First-principles data

[GGA-PBE] SnPbSi4Ge6 (Cm): theoretical energy gap = 0.00 eV
[GGA-PBE] ordered Sn0.25Ge0.5Si1.25C (Pm): theoretical energy gap = 0.00 eV
[HSEsol] GeSb2Se2Te2 (R3m), 2D slab, 1L (remark: doubtful): theoretical energy gap = 0.27 eV
[HSE06@PBE] B2NP (R3m): theoretical energy gap = 1.03 eV
[HSE03] (001)-oriented aluminum tantalate surface (C2/m), 18.4 Å thick film: theoretical energy gap = 5.19 eV
[DFT-LDA] niobium nitride, (11-20)-oriented film, approx. thickness 9 Å, Ga instead of the outermost Nb: theoretical energy gap = 0.00 eV
[GLLB-SC] WSeTe (P-3m1), sheet, 2 layers: theoretical energy gap = 1.63 eV
[GGA-PBE] CsPbBr2Cl (P4/mmm): theoretical energy gap = 1.72 eV [lab value: CsPbBr2Cl (phase not stated): band gap 2.57 eV (polycrystal)]
[HSE06+D3(BJ)] Li3Bi (P63/mmc), (0001) surface, 17.0 Å film: theoretical energy gap = 1.11 eV [lab value: bulk Li3Bi (Fm-3m): band gap 0.7 eV (thermal gap)]
[GGA-PBE] TaC, (001) film, about 9 Å thick, with Hf for the outermost Ta: theoretical energy gap = 0.00 eV
[GGA-PBEsol] (100)-oriented Ca3Hg2 surface (P4/mbm), 4.2 Å thick film: theoretical energy gap = 0.00 eV
[PBE0@PBE] lithium thiogallate (P3m1): theoretical energy gap = 2.41 eV [lab value: LiGaS2 (orthorhombic Pna21): band gap 4.15 eV (single crystal, optical absorption)]
[HSE06@PBE] PbF4 (I4/mmm), sheet, 1 layer: theoretical energy gap = 4.55 eV
[r2SCAN meta-GGA] Li2NbBiO6 (R-3), (11-20) surface, 5.2 Å film: theoretical energy gap = 1.70 eV
[HSE06 hybrid DFT] boron nitride (P-6m2), 2D slab, 3-layer: theoretical energy gap = 5.71 eV [lab value: BN (P-6m2): optical gap 5.83 eV (film, 1 layer, UV-vis absorption)]
[PBE0] zinc-blende indium nitride: theoretical energy gap = 1.20 eV [lab value: band gap 0.61 eV (zincblende, direct)]
[PBE+D3(BJ)] ordered In0.5Ga0.5Se (P3m1), 2D slab, 2-layer: theoretical energy gap = 1.01 eV
[HSE06 hybrid DFT] (10-10)-oriented hexagonal-diamond germanium surface, 10.4 Å layer with hydrogen surface passivation: theoretical energy gap = 1.41 eV
[GGA-PBEsol] TaWO4, (100)-oriented film, t_film ≈ 10 Å, surface ∥ parent {110}_tet, S replacing the outermost O: theoretical energy gap = 0.00 eV
[r2SCAN+D3(BJ)] BiSbSeTe2 (R3m), 2D slab, 1L: theoretical energy gap = 1.00 eV
[GGA-PBE] (010)-oriented monoclinic copper(II) fluoride surface, 4.6 Å thick film (remark: doubtful): theoretical energy gap = 0.00 eV
[AM05] (001)-oriented NiCu surface (C2/m), 12.6 Å thick film: theoretical energy gap = 0.00 eV
[r2SCAN meta-GGA] L12 Fe3Ga (Pm-3m), (111) surface, 4.2 Å film: theoretical energy gap = 0.00 eV
[HSE06@PBE] (110)-oriented ordered Mg0.5Zn0.5Te surface (Pmc21), 3.9 Å thick film: theoretical energy gap = 3.22 eV